TiRu<sub>2</sub>RhAl<sub>2</sub> [#65] was studied in HSE06, where its volume equals 13.5 A^3/atom.

Within rVV10, AsP [#164] (pressure: 6 GPa) is found to have a volume of 20.1 A^3/atom.

Within PBEsol, Ta2MoSi [P42/mmc] is found to have a volume of 15.6 A^3/atom.

CuPN<sub>2</sub> [#122] was studied in PBEsol, where its volume equals 9.5 A^3/atom.

Within HISS, Sc<sub>2</sub>PBi [#194] (pressure: 2 GPa) is found to have a volume of 22.0 A^3/atom.

Within N12, Al<sub>4</sub>NP<sub>2</sub>Bi [#25] (remark: doubtful: it relaxed to a cell whose proportions differ from the given one's by over 8%) is found to have a volume of 19.0 A^3/atom.

Within LAK, Ge-III (biaxially strained by -1.5% in the (001) plane) is found to have a volume of 22.0 A^3/atom. In experiments on unstrained Ge (P43212), the volume is 20.45 Å³/atom (diffraction).

Within r2SCAN, RbNaS [#129] (ε_[001] = -1%, uniaxial) is found to have a volume of 27.7 A^3/atom. When unstrained RbNaS (P4/nmm) is measured, the volume is 27.78 Å³/atom (diffraction).

Within r2SCAN, TaRhPt [P63/mmc] is found to have a volume of 15.5 A^3/atom.

GaAlPSb [Pmm2] was studied in PBEsol, where its volume equals 24.3 A^3/atom.

Within r2SCAN+SOC, TiZrCu2 [P4mm] is found to have a volume of 15.7 A^3/atom.

Zn<sub>2</sub>AlIn<sub>3</sub>O<sub>8</sub> [#166] was studied in r2SCAN+D4, where its volume equals 11.8 A^3/atom.

Ga4AlBN6 [R3] was studied in mBEEF, where its volume equals 10.1 A^3/atom.

Within r2SCAN, AlB<sub>2</sub>AsPSb [#8] is found to have a volume of 17.5 A^3/atom.

BaN<sub>6</sub> [#70] was studied in optPBE-vdW, where its volume equals 17.4 A^3/atom.

Within rev-vdW-DF2, CuP [#63] is found to have a volume of 15.1 A^3/atom.

TaRh2 [Cmcm] was studied in r2SCAN+SOC, where its volume equals 15.1 A^3/atom.

Rb<sub>2</sub>ZrClI<sub>3</sub>Br<sub>2</sub> [#8] was studied in B3PW91, where its volume equals 43.2 A^3/atom.

Within PBEsol, InAg2Bi [Pm] (at 8 GPa) is found to have a volume of 20.2 A^3/atom.

Sn<sub>3</sub>Pb<sub>6</sub>Si [#160] was studied in vdW-DF2, where its volume equals 43.4 A^3/atom.

B2 CoGa [#221] (ε_[001] = +2%, uniaxial) was studied in LAK, where its volume equals 12.0 A^3/atom. Experiment gives unstrained CoGa (Pm-3m) a volume of 11.92 Å³/atom (diffraction).

PH<sub>2</sub>F<sub>3</sub> [#63] (pressure: 2 GPa) was studied in optB88-vdW, where its volume equals 10.0 A^3/atom.

Within r2SCAN+D3(BJ)-ATM, CsNaMgO<sub>2</sub> [#15] is found to have a volume of 16.5 A^3/atom.

Within PET-OMat-S (machine-learned potential), MnRuCoAl [#216] is found to have a volume of 12.4 A^3/atom.

Within HSE06+D3(BJ), HRhS2 [Pmn21] is found to have a volume of 15.0 A^3/atom.

BaSr<sub>5</sub>Ga<sub>6</sub> [#8] was studied in SOGGA11, where its volume equals 39.8 A^3/atom.

SnHfSi2O8 [C2/m] was studied in PBEsol, where its volume equals 10.0 A^3/atom.

Within MACE-MPA-0 (machine-learned potential), Ca<sub>2</sub>BiNbO<sub>6</sub> [#148] is found to have a volume of 14.6 A^3/atom.

CaRh<sub>2</sub>Zn<sub>2</sub>B [#123] was studied in PBEsol, where its volume equals 15.5 A^3/atom.

NaAg<sub>2</sub>ScCl<sub>6</sub> [#146] was studied in r2SCAN, where its volume equals 23.9 A^3/atom.

Within PET-OMat-S+D3(BJ) (machine-learned potential), ZrVBr<sub>6</sub> [#162] is found to have a volume of 29.4 A^3/atom.

Within r2SCAN, Na2Hf2O5 [C2/m] is found to have a volume of 16.4 A^3/atom.